DFT results

zinc-blende cuprous bromide, -0.8% uniaxial strain along [110] / GFN1-xTB (tight binding) / average volume per atom: 24.5 A^3/atom [experiment: unstrained CuBr (F-43m): volume = 23.03 Å³/atom (diffraction)]
K2 Nb1 O6 Ta1 [R3m], +2.25% biaxial strain in the (0001) plane / PBE0@PBE / calculated VBM–CBM gap: 4.98 eV [experiment: unstrained KTa0.5Nb0.5O3 (alloy): band gap = 3.6 eV]
2H-tungsten(IV) selenide [P6_3/mmc], -1.5% biaxial strain in the (0001) plane / HSE03 / calculated smallest valence-to-conduction band gap at the same k-point: 2.183 eV [experiment: unstrained WSe2 (2H, P63/mmc): smallest direct gap = 1.73 eV]
O4 Y2 Zn1 [R3m] / DFT (PBE) / calculated smallest valence-to-conduction band gap at the same k-point: 2.297 eV
Ge2NbAsTe5 [P3m1] / rev-vdW-DF2 / density of states within about 0.2 eV of the Fermi energy: 0.509 states/eV per atom
Sr2HfTiO6 [P4/mmm] / DFT (PBEsol) (remark: doubtful) / directionally averaged hole effective mass (harmonic mean): 1.335 mₑ
Al3 Au2 Ga3 Ir2 [Pm], +1.6% uniaxial strain along [001], other dimensions held / DFT (PBE) / density of states within about 0.2 eV of the Fermi energy: 0.215 states/eV per atom
Sc2ZnSnO6 [P-6m2], at 2 GPa / DFT (PBEsol) / unit cell dimension a: 3.472 angstrom / lattice parameter c: 11.34 angstrom / theoretical density: 5.193 g/cc / average nearest-neighbour interatomic distance: 2.002 angstrom / minimum first-shell coordination distance d_min of Sc: 2.060 angstrom / longest Sc bond length in the first coordination shell: 2.060 angstrom
4H-ZnS [P63mc] / GLLB-SC / calculated VBM–CBM gap: 3.96 eV [experiment: band gap = 3.85 eV (4H)]
HfSnSe2Te2, sheet / DFT (PBEsol) (remark: doubtful: it includes the strain energy of another functional's geometry) / formation energy from the elements: -0.55 eV/atom
C2 Hf1 Ti1 [P4/mmm] / PET-MAD-S 1.6 (machine-learned potential) / compression modulus: 222 GPa
VAsCl [Amm2], -4.5% biaxial strain in the (100) plane / r2SCAN+rVV10 / density of states within about 0.4 eV of the Fermi energy: 0.431 states/eV per atom / DOS spin polarization near EF: 20.88 %
MgFe2O4 [I41/amd], -0.8% uniaxial strain along [100] / PET-OMat-S (machine-learned potential) / average volume per atom: 11.1 A^3/atom [experiment: unstrained MgFe2O4 (P4122): volume = 9.98 Å³/atom (diffraction)]
CsCl-type rubidium iodide, on the lattice of KI / DFT (PBE) / calculated smallest valence-to-conduction band gap at the same k-point: 3.892 eV [experiment: unstrained RbI (rocksalt, Fm-3m): band gap = 6.1 eV]
cobalt monoaluminide [R-3m], C2/m order / revTPSS / density of states within about 0.4 eV of the Fermi energy: 0.830 states/eV per atom / DOS spin polarization near EF: -43.60 % / highest spin moment of any atom: 0.837 Bohr magnetons
zinc-blende aluminium phosphide [F-43m], +1.6% biaxial strain in the (110) plane / GW (G0W0@LDA) / calculated VBM–CBM gap: 2.29 eV [experiment: unstrained AlP (F-43m): band gap = 2.45 eV (300 K, indirect absorption edge)]